First-principles data

Calculations on beta-gallium nitride (+3% biaxial strain parallel to (001)) with DFT (PBEsol) yield a theoretical density of 5.963 g/cc, a mean nearest-neighbor separation of 1.965 angstrom, a d_min(Ga–first shell) of 1.965 angstrom, a maximum distance from Ga to its first-shell neighbors of 1.965 angstrom and a strain perpendicular to the (001) plane of -3.403 %. Measurements on unstrained GaN (zincblende, F-43m) find a density of 6.095 g/cm³. With r2SCAN meta-GGA, we obtain for ordered Zr0.25Hf0.75O2 (space group Immm, orthorhombic) a theoretical density of 8.343 g/cc, a mean nearest-neighbor separation of 2.081 angstrom, a unit cell dimension a of 6.440 angstrom, a cell length b of 6.826 angstrom, a unit-cell edge length c of 6.834 angstrom and an average Hf-site bond length (6 nearest neighbors) of 2.082 angstrom. Calculations on Hg2AsBr (space group R-3m, rhombohedral) with DFT (PBE) yield a theoretical density of 8.663 g/cc, a mean nearest-neighbor separation of 2.906 angstrom, a unit cell dimension a of 4.176 angstrom, a unit-cell edge length c of 21.17 angstrom and an average As-site bond length (6 nearest neighbors) of 2.815 angstrom. Calculations on NaLiSc2S4 (space group P4/mmm, tetragonal) with DFT (PBE) yield a theoretical density of 2.799 g/cc, a mean nearest-neighbor separation of 2.561 angstrom, a unit cell dimension a of 5.360 angstrom, a unit-cell edge length c of 5.123 angstrom and an average S-site bond length (6 nearest neighbors) of 2.640 angstrom. With DFT (PBEsol), we obtain for ordered Zr0.5Hf0.5C (space group P4/mmm, tetragonal) a theoretical density of 9.777 g/cc, a mean nearest-neighbor separation of 2.319 angstrom, a unit cell dimension a of 3.280 angstrom, a unit-cell edge length c of 4.638 angstrom and an average Hf-site bond length (6 nearest neighbors) of 2.319 angstrom. Calculations on GaS (space group P63/mmc) (started as wurtzite) with PBE+D3(BJ) yield a theoretical density of 3.970 g/cc, a mean nearest-neighbor separation of 2.534 angstrom, a unit cell dimension a of 4.388 angstrom, a unit-cell edge length c of 5.105 angstrom and a minimum distance from Ga to any other atom of 2.534 angstrom. Measurements on GaS (hexagonal (lamellar), P63/mmc) find a density of 3.86 g/cm³. Calculations on MgSn3O4 (space group P4mm, tetragonal) with r2SCAN+rVV10 yield a theoretical density of 5.311 g/cc, a mean nearest-neighbor separation of 2.120 angstrom, a unit cell dimension a of 3.817 angstrom, a unit-cell edge length c of 9.536 angstrom and an average Mg-site bond length (4 nearest neighbors) of 1.971 angstrom. Calculations on ordered Cd0.5Zn0.5O (space group P4/mmm, tetragonal) (at a pressure of 6 GPa) with rev-vdW-DF2 yield a theoretical density of 7.424 g/cc, a mean nearest-neighbor separation of 2.098 angstrom and an average Cd-site bond length (4 nearest neighbors) of 2.483 angstrom. With DFT (PBE), we obtain for Ti2NiSi6 (space group Immm, orthorhombic) a theoretical density of 3.860 g/cc, a mean nearest-neighbor separation of 2.478 angstrom, a unit cell dimension a of 3.497 angstrom, a cell length b of 7.355 angstrom, a unit-cell edge length c of 10.80 angstrom and an average Ti-site bond length (8 nearest neighbors) of 2.629 angstrom. Calculations on WPtS3Te (space group P3m1, trigonal) with PBE+D3(BJ) yield a theoretical density of 8.536 g/cc, a mean nearest-neighbor separation of 2.471 angstrom, a unit cell dimension a of 3.362 angstrom, a unit-cell edge length c of 11.98 angstrom and an average Pt-site bond length (6 nearest neighbors) of 2.428 angstrom. With DFT (PBEsol), we obtain for LaAlO3 (lanthanum aluminate) (space group R3, rhombohedral) a theoretical density of 5.742 g/cc, a mean nearest-neighbor separation of 2.027 angstrom, a unit cell dimension a of 5.532 angstrom, a unit-cell edge length c of 14.00 angstrom and an average La-site bond length (6 nearest neighbors) of 2.408 angstrom. When LaAlO3 (pseudocubic perovskite, R-3c) is measured, the density is 6.51 g/cm³ (single crystal, 298 K). With DFT-LDA, we obtain for SnClF (tin(II) chloride fluoride) (space group P63/mmc, hexagonal) a theoretical density of 3.223 g/cc, a mean nearest-neighbor separation of 2.401 angstrom, a unit cell dimension a of 4.832 angstrom, a unit-cell edge length c of 8.824 angstrom and an average Sn-site bond length (2 nearest neighbors) of 2.206 angstrom. Calculations on Ge2Y2Te5 (space group P-3m1) with rVV10 yield a theoretical density of 5.508 g/cc, a mean nearest-neighbor separation of 3.032 angstrom, a unit cell dimension a of 4.365 angstrom, a unit-cell edge length c of 17.56 angstrom and an average Y-site bond length (6 nearest neighbors) of 3.122 angstrom. Calculations on Cd2AsBr (space group P3m1, trigonal) with PBE+D3(BJ) yield a theoretical density of 5.082 g/cc, a mean nearest-neighbor separation of 2.646 angstrom, a unit cell dimension a of 4.476 angstrom, a unit-cell edge length c of 7.149 angstrom and an average Br-site bond length (4 nearest neighbors) of 2.959 angstrom. With DFT (PBEsol), we obtain for Pt2AuAg (space group Pmm2, orthorhombic) a theoretical density of 18.26 g/cc, a mean nearest-neighbor separation of 2.769 angstrom, a unit cell dimension a of 2.771 angstrom, a cell length b of 4.748 angstrom, a unit-cell edge length c of 4.802 angstrom and an average Pt-site bond length (12 nearest neighbors) of 2.818 angstrom. With r2SCAN meta-GGA, we obtain for GeSn4C (space group P3m1) a theoretical density of 5.664 g/cc, a mean nearest-neighbor separation of 2.501 angstrom, a unit cell dimension a of 4.208 angstrom, a unit-cell edge length c of 10.70 angstrom and a Sn-site bond distance averaged over the first neighbor shell of 2.711 angstrom. Calculations on Ba2ZrTiO6 (space group Fm-3m, cubic) with DFT (PBEsol) yield a theoretical density of 6.272 g/cc, a mean nearest-neighbor separation of 2.169 angstrom, a unit cell dimension a of 8.142 angstrom and a minimum distance from Ti to any other atom of 1.976 angstrom. With r2SCAN meta-GGA, we obtain for chalcopyrite-type zinc tin antimonide a theoretical density of 5.623 g/cc, a mean nearest-neighbor separation of 2.693 angstrom, a unit cell dimension a of 6.313 angstrom, a unit-cell edge length c of 12.67 angstrom and an average Sb-site bond length (4 nearest neighbors) of 2.740 angstrom. In the lab, it shows a density of 5.752 g/cm³ (chalcopyrite, X-ray) and a = 6.284, c = 12.556 Å (295 K, powder XRD). Calculations on ordered Na1.5Li1.5P (space group P3m1, trigonal) with DFT (PBE) yield a theoretical density of 1.617 g/cc, a mean nearest-neighbor separation of 2.688 angstrom, a unit cell dimension a of 4.675 angstrom, a unit-cell edge length c of 8.234 angstrom and an average P-site bond length (11 nearest neighbors) of 2.892 angstrom. With rev-vdW-DF2, we obtain for moncheite (platinum ditelluride) a theoretical density of 9.933 g/cc, a mean nearest-neighbor separation of 2.721 angstrom, a unit cell dimension a of 4.071 angstrom, a unit-cell edge length c of 5.244 angstrom and an average Pt-site bond length (6 nearest neighbors) of 2.721 angstrom. Measurements on it find a density of 10.16 g/cm³ (moncheite) and a = 4.026, c = 5.221 Å (Cd(OH)2 type, 293 K, X-ray powder diffraction). With DFT (PBE), we obtain for ordered In0.5Al0.5N (space group P3m1, trigonal) (P3m1 ordering, 12% unlike pairs) a theoretical density of 5.313 g/cc, a mean nearest-neighbor separation of 1.995 angstrom, a unit cell dimension a of 3.348 angstrom and a unit-cell edge length c of 21.87 angstrom. With DFT (PBEsol), we obtain for Al2Cu (space group P4/mmm, tetragonal) a theoretical density of 4.082 g/cc, a mean nearest-neighbor separation of 2.495 angstrom, a unit cell dimension a of 4.088 angstrom, a unit-cell edge length c of 2.861 angstrom and a minimum distance from Cu to any other atom of 2.495 angstrom. Experiment gives Al2Cu (θ, tetragonal, I4/mcm) a density of 4.34 g/cm³. With DFT (PBE), we obtain for CrFeNi2 (space group P4mm, tetragonal) a theoretical density of 8.417 g/cc, a mean nearest-neighbor separation of 2.464 angstrom, a unit cell dimension a of 2.464 angstrom, a unit-cell edge length c of 7.317 angstrom and an average Cr-site bond length (12 nearest neighbors) of 2.517 angstrom. With DFT (PBE), we obtain for TlMgLaMoO6 (space group F-43m, cubic) a theoretical density of 7.224 g/cc, a mean nearest-neighbor separation of 2.126 angstrom, a unit cell dimension a of 8.013 angstrom and an average Tl-site bond length (12 nearest neighbors) of 2.834 angstrom.